Computed values

Crystal & Space group & System & Theory & Result & measured \\
\hline
Cr$_4$Ga & I4/m & - & r2SCAN & lowest optical phonon frequency at Γ (imaginary shown as negative) 212.6 cm⁻¹ & - \\
V$_3$Se$_2$ & I4/mmm & - & HSE06+D3(BJ) & lowest optical phonon frequency at Γ (imaginary shown as negative) 69.45 cm⁻¹ & - \\
AuPd & I4$_1$/amd & on the lattice of AuCu & r2SCAN & lowest optical phonon frequency at Γ (imaginary shown as negative) 125.5 cm⁻¹ & - \\
Sc$_2$NbZn & P4/mmm & on the lattice of Sc2ZrZn & PET-MAD-S 1.6 (machine-learned potential) & lowest optical phonon frequency at Γ (imaginary shown as negative) 110.4 cm⁻¹ & - \\
MnGe$_2$I$_6$ & C2/m & - & r2SCAN+rVV10 & lowest optical phonon frequency at Γ (imaginary shown as negative) 38.57 cm⁻¹ & - \\
Ag$_2$CaCl$_4$ & C2/m & - & r2SCAN & lowest optical phonon frequency at Γ (imaginary shown as negative) 32.68 cm⁻¹; mean electronic dielectric constant ε$_∞$ 3.247; isotropically averaged refractive index n(λ → ∞) 1.802 & - \\
CaLuS$_2$ & P4/mmm & - & PBEsol & lowest optical phonon frequency at Γ (imaginary shown as negative) 111.4 cm⁻¹; phonon-limited in-plane resistivity ρ$_{ab}$ at 300 K 17.76 μΩ·cm; phonon resistivity ρ$_{ph}$ parallel to c at T = 300 K 14.85 μΩ·cm; electron-phonon coupling parameter 0.325; electronic MFP λ$_e$ (T = 300 K) 10.30 nm & - \\
LiAgAl2Se4 & I-42m & +1.8% shear strain between [110] and [001] & r2SCAN & lowest optical phonon frequency at Γ (imaginary shown as negative) 56.30 cm⁻¹; mean electronic dielectric constant ε$_∞$ 5.278; isotropically averaged refractive index n(λ → ∞) 2.297 & - \\
In3GaO6 & R3 & - & MACE-MPA-0 (machine-learned potential) & lowest optical phonon frequency at Γ (imaginary shown as negative) 121.0 cm⁻¹ & - \\
gallium niobate (GaNbO$_4$) & C2/m & +1.5% biaxial strain in the (010) plane & r2SCAN & lowest optical phonon frequency at Γ (imaginary shown as negative) 117.7 cm⁻¹ & - \\
Ca$_2$AlSi & Amm2 & - & PET-MAD-S 1.6 (machine-learned potential) & lowest optical phonon frequency at Γ (imaginary shown as negative) 155.7 cm⁻¹ & - \\
mitrofanovite Pt3Te4 & R-3m & - & r2SCAN+rVV10 & lowest optical phonon frequency at Γ (imaginary shown as negative) 37.13 cm⁻¹ & - \\
TaMoPtNi & Pmmm & - & PET-OMat-S (machine-learned potential) & lowest optical phonon frequency at Γ (imaginary shown as negative) 110.3 cm⁻¹ & - \\
In3GaN2As2 & P3m1 & - & PBEsol & lowest optical phonon frequency at Γ (imaginary shown as negative) 35.66 cm⁻¹ & - \\
BaCa2Al & P4/mmm & - & MACE-MPA-0 (machine-learned potential) & lowest optical phonon frequency at Γ (imaginary shown as negative) 56.64 cm⁻¹ & - \\
Ag$_4$TeS$_7$ & P1 & +3.6% biaxial strain in the (001) plane & r2SCAN & lowest optical phonon frequency at Γ (imaginary shown as negative) 26.73 cm⁻¹; mean electronic dielectric constant ε$_∞$ 6.988; isotropically averaged refractive index n(λ → ∞) 2.643 & - \\
In$_3$AlN$_3$P & Cm & - & r2SCAN & lowest optical phonon frequency at Γ (imaginary shown as negative) 104.1 cm⁻¹ & - \\
V$_2$Tl & I4/mmm & - & r2SCAN & lowest optical phonon frequency at Γ (imaginary shown as negative) 134.5 cm⁻¹ & - \\
moncheite (platinum ditelluride) & - & +0.75% shear strain between [1-100] and [11-20] & PBEsol & lowest optical phonon frequency at Γ (imaginary shown as negative) 104.1 cm⁻¹ & - \\
Ca$_2$FeAgO$_6$ & R-3 & - & CHGNet 0.3.0 (machine-learned potential) & lowest optical phonon frequency at Γ (imaginary shown as negative) 26.33 cm⁻¹ & - \\
Ga$_3$BAs$_4$ & P-4m2 & - & r2SCAN & lowest optical phonon frequency at Γ (imaginary shown as negative) 71.31 cm⁻¹ & - \\
BaMgCu & P-6m2 & - & BLYP & lowest optical phonon frequency at Γ (imaginary shown as negative) 74.08 cm⁻¹ & - \\
W & P6/mmm & - & MACE-MPA-0 (machine-learned potential) & lowest optical phonon frequency at Γ (imaginary shown as negative) -157.9 cm⁻¹ & - \\
SnTiSiGeO$_7$ & P1 & - & r2SCAN & lowest optical phonon frequency at Γ (imaginary shown as negative) 94.15 cm⁻¹ & - \\
Ir$_5$Pt$_3$ & P4/mmm & - & PET-MAD-S 1.6 (machine-learned potential) & lowest optical phonon frequency at Γ (imaginary shown as negative) 49.72 cm⁻¹ & - \\
RbAgSi2 & P4/mmm & - & r2SCAN+D3(BJ) & lowest optical phonon frequency at Γ (imaginary shown as negative) 27.83 cm⁻¹ & - \\
Pb$_2$SSe & R-3m & - & PBEsol & lowest optical phonon frequency at Γ (imaginary shown as negative) 54.45 cm⁻¹; orientation-averaged phonon thermal conductivity at 300 K 1.762 W/mK; lattice thermal conductivity perpendicular to the c axis at 300 K 1.693 W/mK & - \\
Sc$_4$InAl & P-6m2 & +4.5% shear strain between [0001] and [1-100] & HSE06 & lowest optical phonon frequency at Γ (imaginary shown as negative) 81.93 cm⁻¹ & - \\
MgZnGe & F-43m & - & PET-OMAD-S (machine-learned potential) & lowest optical phonon frequency at Γ (imaginary shown as negative) 172.2 cm⁻¹ & - \\
Na$_2$HfAs$_2$ & P-3m1 & - & PET-OMat-S (machine-learned potential) & lowest optical phonon frequency at Γ (imaginary shown as negative) 83.82 cm⁻¹ & - \\
aluminum nitride (AlN) & - & -2.25% biaxial strain in the (11-20) plane & r2SCAN & lowest optical phonon frequency at Γ (imaginary shown as negative) 249.3 cm⁻¹; orientation-averaged phonon thermal conductivity at 300 K 376.6 W/mK; lattice thermal conductivity perpendicular to the c axis at 300 K 386.0 W/mK; κ$_L$ along the c axis at 300 K 357.7 W/mK; isotopically pure lattice thermal conductivity κ$_{pure}$ at 300 K, averaged over x, y and z 377.1 W/mK & unstrained AlN (P63mc): thermal conductivity 170 W/(m K) (packaging material), thermal conductivity 285 W/(m K) (295 K); unstrained AlN (wurtzite, P63mc): thermal conductivity 2.85 W/(cm K) (300 K, highest measured value) \\
Ba2LaNbO6 & C2/m & -1% uniaxial strain along [010] & PBEsol & lowest optical phonon frequency at Γ (imaginary shown as negative) 70.54 cm⁻¹; mean electronic dielectric constant ε$_∞$ 4.945; isotropically averaged refractive index n(λ → ∞) 2.224 & - \\